Simulation summary

r2SCAN+rVV10 predicts that AlNaSiO4 in P213 (remark: without LO-TO splitting) has a highest Γ-point phonon frequency of 1131 cm⁻¹.

r²SCAN predicts that Pb2CdF6 in P-3m1 (remark: without LO-TO splitting) has a highest Γ-point phonon frequency of 355 cm⁻¹.

r2SCAN+rVV10 predicts that BeN3Br in P2/c (remark: without LO-TO splitting) has a highest Γ-point phonon frequency of 2419 cm⁻¹.

r2SCAN+D4 gives CdBi2O4 in C2/m (remark: without LO-TO splitting) a highest Γ-point phonon frequency of 513 cm⁻¹.

r2SCAN+rVV10 predicts that GeSb2Se4 in R-3m (remark: without LO-TO splitting) has a highest Γ-point phonon frequency of 210 cm⁻¹.

r2SCAN+D4 predicts that MoWO6 in Pm (remark: without LO-TO splitting) has a highest Γ-point phonon frequency of 1059 cm⁻¹.

r2SCAN+rVV10 gives CsPdTlAs2 in Cmcm (remark: without LO-TO splitting) a highest Γ-point phonon frequency of 285 cm⁻¹.

GGA-PBEsol gives ScKSe2 in R-3m (remark: without LO-TO splitting) a highest Γ-point phonon frequency of 275 cm⁻¹.

r2SCAN+rVV10 predicts that glaserite K3NaS2O8 (remark: without LO-TO splitting) has a highest Γ-point phonon frequency of 1223 cm⁻¹.

r²SCAN predicts that Cu2GeS3 in Cmc21 (remark: without LO-TO splitting) has a highest Γ-point phonon frequency of 404 cm⁻¹.

r2SCAN+rVV10 gives Na4HgP2 in R-3m (remark: without LO-TO splitting) a highest Γ-point phonon frequency of 346 cm⁻¹. In the lab, it shows a highest zone-centre phonon of 350 cm⁻¹ (powder, far-infrared absorption).

r²SCAN predicts that TiCdCu2Te4 in P-42m (remark: without LO-TO splitting) has a highest Γ-point phonon frequency of 282 cm⁻¹.